HSE06+D3(BJ) run on Ga7AlS8 [P3m1], +0.5% strain applied along the [11-20] axis finished: volume = 20.9 Å³/atom
OFR2 run on Bi4SeS3Te2 [Pm] (remark: doubtful: it includes the strain energy of another functional's geometry) finished: energy of mixing from Bi2Se2Te and Bi2S2Te in the R-3m structure = 0.420 meV/atom
r2SCAN+rVV10 run on FeC2N2S2 [P-1] (remark: doubtful: the cell isn't fully relaxed) finished: largest spin moment on one atom = 3.319 μB; vs experiment: FeC2N2S2 (C2/m): ordered moment = 4.95 μB (for Fe, 10 K, neutron powder diffraction)
DFT-PBEsol run on Al4N3As [Pmm2] finished: formation energy = -0.97 eV/atom